crystal	space group	method	result	measured
Heusler Mn2VGa	-	r2SCAN	net magnetic moment μ 1.11 Bohr magnetons per atom	saturation moment per atom 0.45 μB (polycrystal, 5 K, SQUID VSM magnetisation)
NaYTe4O10	P42/nbc, no. 133	MS2	a-axis lattice constant 9.000 angstrom; unit-cell edge length c 13.322 angstrom	a = 8.934, c = 13.485 Å (298 K, diffraction)
Ba2TiO4	P21/c, no. 14	PBE	calculated Eg^dir 4.34 eV	-
filled skutterudite PrFe4P12	-	PBE	a-axis lattice constant 7.823 angstrom	a = 7.815 Å (filled skutterudite)
B2 LuIr	Pm-3m	optB86b-vdW	a-axis lattice constant 3.332 angstrom	a = 3.33 Å (CsCl type)
delafossite AgInO2	-	vdW-DF-cx	atomic volume 14.7 Å3/atom	volume 14.63 Å³/atom (diffraction)
alpha-SnSe	Pnma, no. 62	HSE06	a-axis lattice constant 11.667 angstrom; lattice constant b 4.140 angstrom; unit-cell edge length c 4.610 angstrom	a = 11.48 Å (orthorhombic Pnma, Pnma setting, powder X-ray diffraction, on the paper's own axes)
chalcopyrite CuFeS2	-	OFR2	atomic volume 17.4 Å3/atom	volume 18.22 Å³/atom (diffraction)